Simulation summary

formula & space group & system & method & remark & result & experimental value \\
\hline
tetragonal BaSrAlTaO$_{6}$ & P4/nmm, no. 129 & - & r2SCAN & - & bulk modulus 182 GPa & - \\
monoclinic KNaTeOF$_{6}$ & P2$_{1}$/c, no. 14 & - & r2SCAN & - & magnetic moment 0.0 μB/atom & - \\
trigonal NiCu$_{2}$Al$_{3}$ & P$\bar{3}$m1, no. 164 & point defect H$_{i}$ & r2SCAN & - & volume that one added H atom takes up 4.5 Å³; change of the cell's net moment with one H atom added 0.00 μB & - \\
triclinic MnGe$_{16}$MoSi$_{6}$O$_{48}$ & P1, no. 1 & - & r2SCAN & - & bulk modulus 38 GPa & - \\
BaIr2P2 & P3221 & - & r2SCAN+rVV10 & - & volume 19 Å³/atom & BaIr2P2 (I4/mmm): volume = 19.58 Å³/atom (diffraction) \\
cubic Rb$_{2}$LiGdH$_{6}$ & Fm$\bar{3}$m, no. 225 & - & PBEsol, at the ground state's structure & - & estimated depth of Ce³⁺'s 5d level below the conduction band 0.76 eV & - \\
orthorhombic Ti$_{3}$Sn$_{8}$TaO$_{16}$ & C222, no. 21 & - & r2SCAN+U & - & formation energy -2.2 eV/atom & - \\
hexagonal Ti$_{2}$MoC$_{2}$O$_{2}$ & P6$_{3}$/mmc, no. 194 & - & r2SCAN & - & theoretical band gap 0.1 eV & - \\
SrThCu2Ge2N2 & P4mm & (111) surface & r2SCAN & on the second side of (111), with the saddle 0.24 eV below the gas & barrier to splitting gaseous NH3 in r2SCAN 0.00 eV & - \\
monoclinic Sr$_{4}$MnRh$_{4}$Cu & P2/m, no. 10 & - & r2SCAN & - & volume 29 Å³/atom & - \\
NiRu3IrPt2 & Pnma & - & r2SCAN & - & volume 14 Å³/atom & - \\
Co2MnSn & Fm-3m & (210) surface & r2SCAN & - & surface energy 1.9 J/m2 & - \\
Ti$_{2}$SiC MAX phase (10$\bar{1}$0) surface & - & slab: large & r2SCAN & - & adsorption energy of Cl by r2SCAN -1.60 eV; adsorption energy of OH by r2SCAN -1.15 eV; adsorption energy of Cl less that of OH by r2SCAN -0.45 eV & - \\
MoSi2-type FeAl$_{2}$ & - & - & r2SCAN & - & formation energy -0.3 eV/atom & FeAl2 (P-1): formation enthalpy = -81.46 kJ/mol, or -0.2814 eV/atom (298 K) \\
1T-GeTe2 & P-3m1 & - & r2SCAN+D4 & - & bulk modulus 27 GPa & - \\
monoclinic Pb$_{3}$CdS$_{4}$ & C2/m, no. 12 & - & r2SCAN+rVV10 & - & formation energy -0.7 eV/atom & - \\
cubic Pa$_{3}$Si & Pm$\bar{3}$m, no. 221 & - & r2SCAN, from the elastic constants & - & longitudinal sound speed of a polycrystal 3.82 km/s; shear sound speed of a polycrystal 2.13 km/s; Debye temperature from the elastic constants 243 K & - \\
LaCo2B2 & I4/mmm & (105) surface, no spin & r2SCAN & - & work function 2.9 eV & - \\
tetragonal Cu$_{2}$CdSiO$_{4}$ & I$\bar{4}$2m, no. 121 & - & r2SCAN & - & formation energy -1.5 eV/atom & - \\
rhombohedral Ag$_{6}$HgAl$_{6}$O$_{13}$ & R$\bar{3}$, no. 148 & - & r2SCAN & - & density 6.84 g/cm³; energy above competing phases 49 meV/atom; cohesive energy 4.92 eV/atom & - \\
V2W & Cmme & (112) surface & r2SCAN & - & surface energy 3.1 J/m2 & - \\
tetragonal Ce$_{15}$Cu$_{2}$O$_{32}$ & I4/mmm, no. 139 & - & r2SCAN+U & - & shear modulus 73 GPa; Young's modulus 194 GPa & - \\
rhombohedral Ag$_{3}$ZnO$_{4}$ & R$\bar{3}$m, no. 166 & - & r2SCAN & - & electronic permittivity by r2SCAN 7.07 & - \\
orthorhombic magnesium orthostannate & Pbam, no. 55 & - & r2SCAN & - & density 4.96 g/cm³; energy above competing phases 44 meV/atom; cohesive energy 5.03 eV/atom & Mg2SnO4 (spinel, Fd-3m): density = 4.864 g/cm³ (X-ray density) \\
triclinic CuZn$_{7}$Ge$_{7}$TaO$_{24}$ & P1, no. 1 & - & r2SCANh & - & theoretical band gap 1.3 eV & - \\
tetragonal AgHg$_{2}$GaSe$_{4}$ & I$\bar{4}$, no. 82 & - & HSE06 & - & formation energy -0.4 eV/atom & - \\
cubic molybdenum antimonide & Im$\bar{3}$m, no. 229 & without spin polarization & r2SCAN & - & theoretical band gap 0.0 eV & - \\
cubic RhAl$_{2}$ (111) surface & Fm$\bar{3}$m, no. 225 & - & r2SCAN & - & surface energy 1.3 J/m2 & - \\
HfPtSn & F-43m & - & HSE06 & - & theoretical least direct gap 2.47 eV; theoretical band gap with spin-orbit coupling 1.14 eV & - \\
rhombohedral Sc$_{2}$ZrWRu$_{4}$ (01$\bar{1}$8) surface & R$\bar{3}$m, no. 166 & - & LDA & - & work function 4.5 eV & - \\
tetragonal Li$_{4}$Al$_{2}$SbTe$_{2}$I$_{3}$ & P$\bar{4}$m2, no. 115 & - & r2SCAN+rVV10 & - & magnetic moment 0.0 μB/atom & - \\
CaO & Cmcm & (130) surface & r2SCAN & - & surface energy 0.7 J/m2 & CaO (Fm-3m): mean surface energy = 1.31 J/m² (298 K, surface enthalpy) \\